{"compound": "hexagonal Co2AsI", "space_group": "P-6m2", "method": "BLYP", "theoretical electronic band gap [eV]": 0.00}
{"compound": "rhombohedral Bi2Te2Se", "space_group": "R-3m", "system": "isolated sheet, 3 layers", "method": "PBE0@PBE", "theoretical electronic band gap [eV]": 1.01, "experimental value": "bulk Bi2Te2Se (kawazulite, rhombohedral tetradymite-type, R-3m): band gap = 0.3 eV (single crystal, 295 K, infrared reflectance with Kramers-Kronig analysis)"}
{"compound": "orthorhombic Si2GeN4", "space_group": "Imma", "method": "hybrid DFT (HSE06)", "theoretical electronic band gap [eV]": 3.22}
{"compound": "(10-10) rhombohedral AlCu surface", "space_group": "R-3m", "system": "7.1 Å film", "method": "AM05", "theoretical electronic band gap [eV]": 0.00, "experimental value": "bulk AlCu (body-centered orthorhombic): band gap = 0 eV (metallic, no gap)"}
{"compound": "(110) tetragonal HfZrC2 surface", "space_group": "P4/mmm", "system": "4.7 Å film", "method": "DFT (PBEsol)", "theoretical electronic band gap [eV]": 0.00}
{"compound": "cubic SrTiO3", "method": "DFT (PBEsol)", "theoretical electronic band gap [eV]": 1.81, "experimental value": "band gap = 3.2 eV (298 K)"}
{"compound": "Fe3Sn", "system": "(0001) film, about 8 Å thick, with Ga for the outermost Sn", "method": "DFT (PBE)", "theoretical electronic band gap [eV]": 0.00}
{"compound": "Al2O3", "space_group": "P3121", "system": "(0001) surface, 5.5 Å film", "method": "HSE06@PBE", "theoretical electronic band gap [eV]": 5.26, "experimental value": "bulk Al2O3 (phase not stated): band gap = 8.8 eV (direct)"}
{"compound": "(001) tetragonal MgC2 surface", "space_group": "I4/mmm", "system": "14.1 Å film", "method": "HSE06@PBE", "theoretical electronic band gap [eV]": 3.46}
{"compound": "orthorhombic YAl3N4", "space_group": "Cmmm", "method": "vdW-DF-cx", "theoretical electronic band gap [eV]": 1.68}
{"compound": "Na4RuIrO6", "space_group": "C2", "method": "DFT (PBE)", "theoretical electronic band gap [eV]": 0.21}
{"compound": "(0001) rhombohedral TiW4 surface", "space_group": "R-3m", "system": "13.8 Å film", "method": "DFT (PBE)", "theoretical electronic band gap [eV]": 0.00}